Simulation summary

[PBEsol] β-cristobalite silicon dioxide [I-42d]: a-axis lattice constant = 5.004 angstrom, lattice constant c = 7.351 angstrom, crystallographic density Dx = 2.168 g cm⁻³, avg. NN distance rNN = 1.621 angstrom, mean nearest-neighbour (NN) distance of silicon for a coordination number of 4 = 1.621 angstrom [measured: a = 5.07, c = 7.17 Å (β-cristobalite); SiO2 (amorphous, fused quartz fiber): density = 2.2 g/cm³]
[PBE] AlGaN2 [P3m1], neutral Li interstitial, 36-atom supercell, elemental reference states: formation energy = 2.94 eV
[r2SCAN+rVV10] Hf2Ti2NbC2N3 [Imm2] (remark: doubtful: it includes the strain energy of another functional's geometry): mixing enthalpy with respect to Imm2 Hf2Ti2NbN5 and Imm2 Hf2Ti2NbC5 = -60.43 meV/atom
[PET-OMat-S (machine-learned potential)] K2NiF4-type CrO4Sr2: volume = 13.5 Å³/atom [measured: CrO4Sr2 (Pna21): volume = 14.80 Å³/atom (diffraction)]